First-principles data

Formula & Space group & Functional & Calculated band gap [eV] & experiment \\
\hline
Rb2GeAs2Se6 & P-3 & r2SCAN+rVV10 & 0.61 & - \\
Rh$_{4}$Ir & #87 & r²SCAN & 0.00 & - \\
SrAuAl3 & I4mm & r²SCAN & 0.00 & - \\
MoIn$_{4}$ & #229 & r²SCAN & 0.00 & - \\
C$_{16}$H$_{8}$F$_{4}$I$_{2}$N$_{2}$O$_{2}$ & #2 & HSE & 2.53 & - \\
La3SbI3 & I4132 & r2SCAN+rVV10 & 0.00 & - \\
Rb$_{8}$O$_{2}$Cl$_{3}$ & #12 & HSE & 0.00 & - \\
PtAu2Sn2Sb2 & C2/m & HSE & 0.00 & - \\
Cs2SiTeS2 & C2/m & HSE & 3.26 & - \\
Y$_{4}$Ag & #139 & r²SCAN & 0.00 & - \\
Ba2AgSb2 & C2/m & HSE & 0.25 & - \\
Ba$_{3}$InP & #12 & HSE & 0.00 & - \\
NaGe$_{3}$P$_{3}$ & #26 & HSE & 1.80 & optical gap = 2.06 eV (at an unstated temperature, by diffuse reflectance) \\
AgHg$_{2}$PaBr$_{6}$ & #164 & HSE & 1.87 & - \\
Mn$_{6}$(P$_{3}$O$_{10}$)(P$_{2}$O$_{7}$)$_{2}$ & #11 & r2SCAN+U & 0.00 & - \\
AcOsH$_{5}$ & #63 & HSE & 2.63 & - \\
thiospinel Ni$_{2}$CoS$_{4}$ & - & HSE & 0.00 & band gap = 0 eV (spinel, metallic, no gap) \\
Ca2NBr & R-3m & GW (G₀W₀@r2SCAN) & 4.12 & - \\
C$_{15}$H$_{18}$O$_{2}$S & #4 & r2SCAN+rVV10 & 3.45 & - \\
KC$_{2}$O$_{2}$N$_{5}$ & #2 & HSE & 3.43 & - \\
C14H14Zr & Cc & r2SCAN+rVV10 & 3.60 & - \\
Rb$_{4}$Cu$_{3}$HgF$_{12}$ & #229 & r2SCAN+U & 1.19 & - \\
GeBrCl & #2 & HSE & 3.34 & - \\
Ba$_{3}$Ga$_{2}$Se$_{6}$ & #15 & HSE & 2.93 & - \\
alpha-copper(II) orthovanadate & - & HSE & 3.32 & band gap = 2.18 eV (powder, diffuse reflectance) \\
SiO2 & Cm & r²SCAN & 6.39 & SiO2 (amorphous, fused silica): band gap = 9.0 eV (298 K) \\
Ca3RhBi2 & Pnma & HSE & 0.00 & - \\
ZnCo3F8 & C222 & HSE & 4.90 & - \\
AgHg(CO3)2 & C2/c & HSE & 1.32 & - \\
Sr$_{2}$MgAg$_{3}$As$_{4}$ & #115 & r²SCAN & 0.00 & - \\
SrCa$_{2}$PdO$_{5}$ & #71 & HSE & 1.48 & - \\
EuCrGeO$_{5}$ & #55 & HSE & 1.81 & - \\